Computed values

SrSnF6 (P42/m) was studied in HSE06, where its calculated band gap equals 7.4 eV.
As1 In1 Te1 Zn1 (Pmn2₁) was studied in G0W0 with spin-orbit coupling, where its calculated band gap equals 1.1 eV.
Mg4 N12 Ti7 (C2) was studied in HSE06, where its calculated band gap equals 1.0 eV.
Cu3 Ga2 O12 Rh2 Y1 (Pn3̄) was studied in HSE06, where its calculated band gap equals 1.1 eV.
CdI2-type GeS₂ was studied in vdW-DF-cx, where its calculated band gap equals 0.6 eV. When GeS2 (phase not stated) is measured, the band gap is 3.4 eV.
Within HSE06, inverse perovskite Ba₃GeO (Pnma) is found to have a calculated band gap of 0.6 eV. Experiment gives it a band gap of 0.58 eV (orthorhombic inverse perovskite, ceramic, 300 K, diffuse reflectance).
Ba2 In2 O6 Sr1 (C2/m) was studied in HSE06, where its calculated band gap equals 2.1 eV.
Within r2SCAN, Ba2 K1 Pt8 (P3m1) is found to have a calculated band gap of 0.0 eV.
Ca1 O6 Ta2 (Pbcn) was studied in HSE06, where its calculated band gap equals 6.0 eV. Measurements on Ca1 O6 Ta2 (phase not stated) find a band gap of 4.0 eV.
K5LaBi4Te10 (C2/m) was studied in HSE06, where its calculated band gap equals 2.0 eV.
Bi2 O3 (Pnma) was studied in HSE06, where its calculated band gap equals 3.7 eV. As measured, Bi2 O3 (phase not stated) has a band gap of 2.8 eV (n-type electrode).
Within HSE06, K1 Li2 S4 V1 (I4̄2m) is found to have a calculated band gap of 2.3 eV.
Within r2SCAN, N2 W1 Zn1 (P6₃/mmc) is found to have a calculated band gap of 0.7 eV.
Within HSE06, Gd4 Ni1 O13 Si3 (P6₃) is found to have a calculated band gap of 5.0 eV.
Within DD-r²SCANH with spin-orbit coupling, Ag1 Cu2 Se4 Ta1 (P4̄2m) is found to have a calculated band gap of 2.7 eV.
Pd9Te4 (P21/c) was studied in r2SCAN, where its calculated band gap equals 0.0 eV.